Computed values

DFT (r2SCAN) gives orthorhombic LaIrIn4 (space group Pmma) an average interband ε₂ between 800 and 2500 nm of 34. r2SCAN+rVV10 shifted to the HSE06 gap predicts that monoclinic C17H14BFN2O2 (space group P2_1) has a refractive index in the long-wavelength limit of 1.91, a high-frequency dielectric constant ε∞ of 3.64, a refractive index n (λ = 589 nm) of 2.11, a double refraction at long wavelengths of 0.251, an optical anisotropy Δn (589 nm) of 0.469 and a direct absorption onset at α = 1 μm⁻¹ of 2.72 eV. r2SCAN+U predicts that K3Ca2PuO6 (space group C2/m) has an average Bader charge of K of 0.81 e, an average Bader charge of Ca of 1.55 e, an average Bader charge of Pu of 2.51 e and an average Bader charge of O of -1.34 e. DFT (r2SCAN) predicts that tetragonal Hf5NiRu4 (space group P4/mmm) has a magnitude of the Ni spin magnetic moment with spin-orbit coupling of 0.66 μ_B. DFT (r2SCAN) gives orthorhombic Sr2PdO4 (space group Pbam) an energy separation ΔE to the next valence band of 0.14 eV. DFT (r2SCAN) gives cubic Zn4P6ON12 (space group I-43m) a ∂Eg/∂p of 29.2 meV/GPa, a calculated band-gap deformation potential dE_g/d ln V of -4.94 eV, a calculated volume deformation potential of the minimum direct band gap of -4.20 eV and a B of 169 GPa. DFT (r2SCAN) predicts that VIrPd2 (space group Ama2) has a N(EF) with SOC of 0.88 per eV per atom. hybrid DFT (HSE06) predicts that triclinic CoV3O8 (space group P1) has a max abs(m) in Co atomic spheres of 2.54 μ_B and a max abs(m) in V atomic spheres of 0.73 μ_B. Experimentally, CoV3O8 (alpha, orthorhombic Ibam) has an ordered moment of 3.53 μB (for Co, 5 K, single crystal neutron diffraction). DFT (r2SCAN) predicts that orthorhombic Sr3Pt2Zn3 (space group Cmcm) has a mean Sr Bader volume of 20.8 Å³, a mean Pt Bader volume of 31.5 Å³ and a mean Zn Bader volume of 23.8 Å³. r2SCAN+rVV10 predicts that tetragonal Y2NiSb4 (space group P-4m2) has a volume-normalized absorption cross section of a small nanosphere in water (400–700 nm) of 20 μm²/μm³ and a volume-normalized absorption cross section of a small nanosphere in water (700–1350 nm) of 5.0 μm²/μm³. DFT (r2SCAN) predicts that hexagonal Rb2GeF6 (space group P6_3mc) has a Pugh's ductility index (B/G) of 2.05, a longitudinal elastic wave velocity (vl) of 3.21 km/s, a transverse wave speed cT of 1.75 km/s, a Debye-averaged speed of sound of 1.95 km/s, a Debye temperature θD of 229 K and a minimum lattice thermal conductivity of 0.58 W m-1 K-1. DFT (r2SCAN) predicts that tetragonal RhIr2Ga4 (space group I4/mmm) has an average interband ε₂ between 800 and 2500 nm of 40. DFT (r2SCAN) gives Tl2U3O8(IO3)4 (space group P-1) a mean Tl Bader volume of 30.0 Å³, a mean U Bader volume of 14.5 Å³, a mean I Bader volume of 17.4 Å³ and a mean O Bader volume of 15.8 Å³. DFT (r2SCAN) gives monoclinic HfTi2Fe4As4 (space group Pm) a mean Hf Bader volume of 13.7 Å³, a mean Ti Bader volume of 10.6 Å³, a mean Fe Bader volume of 12.8 Å³ and a mean As Bader volume of 21.4 Å³. DFT (r2SCAN) predicts that monoclinic AgCr5S8 (space group P2_1/m) has a shortest Cr–S distance of 2.34 Å and a shortest Ag–S distance of 2.41 Å. DFT (r2SCAN) predicts that hexagonal BaMgSiO4 (space group P6_3) has a mean Ba Bader volume of 25.4 Å³, a mean Mg Bader volume of 5.1 Å³, a mean Si Bader volume of 2.8 Å³ and a mean O Bader volume of 17.9 Å³.